formula & symmetry & system & measured & method & remark & cell volume per atom [Å³/atom] \\
\hline
GaAl$_5$N$_4$P$_2$ & P3m1, no. 156 & under 4.5 GPa pressure & - & rMS-RPBEl & - & 13.1 \\
ZrPt2Ag & P4/mmm & - & - & r²SCAN+SOC & - & 17.2 \\
Sn$_3$As$_2$Se$_6$ & P-3, no. 147 & - & - & PET-OMat-S (machine-learned potential) & - & 29.0 \\
AgAuCuSbS$_4$ & P222, no. 16 & - & - & DFT (r2SCAN) & - & 28.4 \\
WAlS$_3$O & P-1, no. 2 & - & - & PET-OMAD-S (machine-learned potential) & - & 17.4 \\
ScIn$_3$ & I4/mmm, no. 139 & - & ScIn3 (Pm-3m): volume 22.18 Å³/atom (diffraction) & DFT (LDA) & - & 21.5 \\
CsCl-type RuAl & - & - & volume 13.39 Å³/atom (diffraction) & r²SCAN+SOC & - & 13.3 \\
MgHg$_4$Se$_4$Te & I-4m2, no. 119 & biaxial ε$_∥$ = +3.6%, (001) plane & - & DFT (r2SCAN) & - & 30.3 \\
IrRhPt$_{10}$ & C2/m, no. 12 & - & - & DFT (PBEsol) & - & 14.8 \\
H$_8$PNF$_2$ & F-43m, no. 216 & - & - & SevenNet-0+D3(BJ) (machine-learned potential) & - & 6.5 \\
MgO$_2$ & Cmcm, no. 63 & - & - & DFT (r2SCAN) & - & 10.2 \\
La$_3$Bi$_6$SbAs$_2$ & C2/m, no. 12 & biaxial ε$_∥$ = -0.5%, (010) plane & - & hybrid DFT (HSE06) & - & 28.6 \\
ZrNi$_6$Si$_4$ & P-6m2, no. 187 & - & - & hybrid DFT (HSE06) & - & 12.0 \\
Ba$_2$TaSnO$_6$ & P4/mmm, no. 123 & under uniaxial strain of +0.75% in the [110] direction & - & TM & - & 14.6 \\
RuAuF6 & R-3 & - & - & hybrid DFT (HSE06) & not the ground state & 17.5 \\
NiAs-type CrTe & P6$_3$/mmc, no. 194 & - & volume 21.31 Å³/atom (diffraction) & MACE-MPA-0 (machine-learned potential) & - & 23.3 \\